First-principles data

[rVV10] C22H12N2O2S [P-1], at 0.5 GPa: atomic volume = 9.6 Å^3/atom; vs experimental value: C22H12N2O2S (P-1) at ambient pressure: volume 10.21 Å³/atom (173 K, diffraction)
[HSE] Cd5 Hg1 S1 Te5 [Pmm2]: calculated min. direct gap = 1.096 eV, harmonic mean of the directional hole effective masses = 0.222 m0
[r²SCAN] In2 Ir1 Mg4 Ni1 [P-6m2]: formation energy = -0.26 eV/atom
[LDA] dizirconium silicide (Zr2Si) [I4/mcm], [110] axis strained uniaxially by -2.4%: mean density of states in a window of roughly ±0.2 eV centred on E_F = 0.586 states/eV per atom
[mBJ] ScGeTaO6 [P42nm]: harmonic mean of the directional hole effective masses = 2.165 m0
[PBEsol+DMFT] Rh4Pt3 [Imm2]: largest screened d-shell local moment in the paramagnetic phase = 0.198 Bohr magnetons, largest instantaneous d-electron local moment = 1.319 Bohr magnetons, ratio of the quasiparticle effective mass to the band mass = 1.162
[SevenNet-0+D3(BJ) (machine-learned potential)] C6H6O4 [P21], external pressure of 1 GPa: atomic volume = 8.8 Å^3/atom; vs experimental value: C6H6O4 (P21) at ambient pressure: volume 9.73 Å³/atom (173 K, diffraction)
[GGA-PBEsol] SnMgO2 [P21/m]: calculated min. direct gap = 2.285 eV
[SevenNet-0+D3(BJ) (machine-learned potential)] SrLa2Te2F4 [I4/mmm]: Hill shear modulus = 27.49 GPa, Young's modulus (Voigt–Reuss–Hill average) = 71.68 GPa, elastic constant C11 = 108.9 GPa, elastic constant C12 = 50.87 GPa, elastic constant C13 = 41.89 GPa, elastic constant C33 = 74.05 GPa
[AM05] Ga1 N1 Ti6 [R-3]: mean density of states in a window of roughly ±0.2 eV centred on E_F = 0.983 states/eV per atom
[MS0] Be1 Cd5 O6 [P3m1] (remark: doubtful: it includes the strain energy of another functional's geometry): formation energy = -1.18 eV/atom
[HSE] Mo3 S2 Se2 Te2 [Cm], external pressure of 4.5 GPa: calculated min. direct gap = 1.478 eV, harmonic mean of the directional hole effective masses = 0.749 m0